First-principles data

Within GW (G0W0@PBEsol), NbVO₅ (Pm) ((001) biaxial strain, ε = +1.6%) is found to have a computed smallest direct gap of 2.654 eV.
GeSi₂O₆ (C2) ((001) biaxial strain, ε = -2.4%) was studied in HSE, where its computed smallest direct gap equals 6.961 eV.
Al2TaNbO8 (Cm) (-3% biaxial strain in the (001) plane) was studied in HSE06@PBE, where its computed smallest direct gap equals 5.488 eV.
Within PBE0, ordered Sc₀.₇₅In₀.₂₅N (Cmmm) is found to have a computed smallest direct gap of 2.530 eV.
A nanosheet of BN was studied in GGA-PBE, where its computed smallest direct gap equals 4.656 eV.
GaSb ([001] axis strained uniaxially by -1.6%) was studied in HSE06@PBE, where its computed smallest direct gap equals 0.922 eV. When unstrained GaSb (zinc blende, F-43m) is measured, the band gap is 0.73 eV (300 K, direct).
Ag₆GeCrS₈ (Pm) ((010) biaxial strain, ε = -2%) was studied in HSE, where its computed smallest direct gap equals 1.060 eV.
YLaS₃ (P3m1) (uniaxial [0001] strain of +3.6%, laterally clamped) was studied in GW (G0W0@PBE), where its computed smallest direct gap equals 3.397 eV. Measurements on unstrained YLaS3 (P21/m) find a band gap of 2.0 eV (at an unstated temperature).
Within PBEsol0, chalcopyrite AlCuS₂ is found to have a computed smallest direct gap of 3.724 eV. Experimentally, it has a band gap of 3.49 eV (300 K, optical).
Within PBE0@PBE, PdPtRb₄C₄ (P-3m1) is found to have a computed smallest direct gap of 3.035 eV.
AlGa₂YO₆ (Cm) was studied in r²SCAN, where its computed smallest direct gap equals 3.720 eV.
ordered AlAs₀.₅Sb₀.₅ (P3m1) ((0001) biaxial strain, ε = -1%) was studied in LDA, where its computed smallest direct gap equals 0.357 eV.
Within LDA, ZrCl₄ (P2/c) is found to have a computed smallest direct gap of 3.246 eV.
SnLa₂SrO₆ (P2₁/c) (P = 6 GPa) was studied in HSE06@PBE, where its computed smallest direct gap equals 3.656 eV.
ordered Ge₀.₂₅Si₀.₇₅O₂ (P-4) ((001) biaxial strain, ε = +1.5%) was studied in HSE06@PBE, where its computed smallest direct gap equals 7.149 eV.
Within PBE0@PBE, In3AlO6 (R3) (-2.4% biaxial strain in the (10-10) plane) is found to have a computed smallest direct gap of 4.002 eV.